First-principles data

| crystal | case | theory | net magnetic moment μ [μB/atom] | experimental value |
|---|---|---|---|---|
| hexagonal close-packed Tm | (0001) in-plane biaxial strain of -1.5% | DFT (LDA) | 1.1 | unstrained Tm (P63/mmc): saturation moment per atom 7.14 μB (low-temperature saturation magnetization) |